TaNbO5 in Pmn2_1, #31 was studied in DFT (r2SCAN), where its volume equals 13.9 Å³ per atom.
Within DFT-PBE, TaNbV2O10 in Pm, #6 (-1% uniaxial strain along [010]) is found to have a volume of 13.3 Å³ per atom.
Within LAK, BaSrHf2O6 in P4/mmm, #123 is found to have a mean electron effective mass of 0.50 electron masses.
AgAu3Se2 in R-3m, #166 was studied in DFT-PBE, where its volume equals 21.0 Å³ per atom.
Within DFT-PBEsol, an ultrathin sheet of GaS (-0.75% uniaxial strain in its plane, at right angles to a shortest lattice vector) is found to have an ionization potential of 6.27 eV.
Within GLLB-SC, In3GaP2As2 in Cm, #8 is found to have a calculated band gap of 0.77 eV.
stannite Cu2CdSnSe4 (+3% biaxial strain in the (001) plane) was studied in DFT-PBE, where its volume equals 25.8 Å³ per atom. In the lab, unstrained Cu2CdSnSe4 (I-42m) shows a volume of 24.26 Å³/atom (diffraction).
Within DFT-PBEsol, Pd3Ni5 in Pm, #6 (+2.4% biaxial strain in the (001) plane) is found to have a lattice constant a of 4.588 Å, a lattice constant b of 2.677 Å, a lattice constant c of 8.143 Å, a density of 10.17 g/cm³, a mean distance to the nearest neighbour of 2.468 Å and a shortest distance from Pd to its first shell of neighbours of 2.524 Å.